compound, symmetry, case, theory, mean atomic volume [Å³ per atom], experiment
Pb2HgSnTeSe3, "Pm, no. 6", under 6 GPa pressure, DFT (PBEsol), 25.1, -
Pt5CuP, "P4/mmm, no. 123", under uniaxial strain of +1.2% in the [100] direction, r2SCAN meta-GGA, 14.9, -
Zr6AlGa2N3, "C2/m, no. 12", -, r2SCAN meta-GGA, 16.2, -
CsRbAgBi, "Ama2, no. 40", -, PET-MAD-S 1.6 (machine-learned potential), 41.9, -
Ge5SnSe4Te2, "Pmm2, no. 25", -, DFT (PBEsol), 23.5, -
D022 VNi3, -, -, PET-OMat-S (machine-learned potential), 11.2, volume 11.31 Å³/atom (diffraction)
TaSn2PtS8, "P3m1, no. 156", -, r2SCAN+rVV10, 21.2, -
C2H5O3Re, "P2_1/c, no. 14", under 4.5 GPa pressure, r2SCAN+D3(BJ), 8.7, "C2H5O3Re (P21/c) at ambient pressure: volume 11.16 Å³/atom (150 K, diffraction)"
NbVNi8, "Pmmm, no. 47", -, SevenNet-l3i5 (machine-learned potential), 11.7, -
W4S2Te3Se3, "Pm, no. 6", -, r2SCAN+rVV10, 21.8, -
Ni3Zn3Ga2, "Pmmm, no. 47", -, DFT (PBEsol), 12.3, -
Ba3SiO, Pm-3m, -, HSE06 hybrid DFT, 30.7, -
PtNO2F6, "Cmmm, no. 65", under uniaxial strain of +1.6% in the [010] direction, rev-vdW-DF2, 13.0, -
SrPd5Ge2, "Immm, no. 71", -, r2SCAN meta-GGA, 17.9, -
Mn2Pd3Ni, C2/m, -0.8% uniaxial strain along [010], r2SCAN meta-GGA, 14.2, -
La2ZnSb4, "P-4m2, no. 115", -, MS0, 28.2, -